Simulation summary

Within r²SCAN-L, SnC9Si2 (#115) is found to have a calculated VBM–CBM gap of 0.00 eV.

Within HISS, VFeGaC (#164) is found to have an electronic density of states near the Fermi level (within about 0.2 eV) of 0.221 states/eV per atom, a spin polarization near the Fermi level of 14.58 % and a maximum local spin moment of 2.389 μ_B.

Within GLLB-SC, Pb4GeSe5 (#79) is found to have a calculated VBM–CBM gap of 1.22 eV. Experiment gives Pb4GeSe5 (alloy, Fm-3m) a band gap of 0.35 eV (300 K).

Within SevenNet-0 (machine-learned potential), TiLiAu (#107) (remark: not the ground state) is found to have a bulk modulus K of 78 GPa.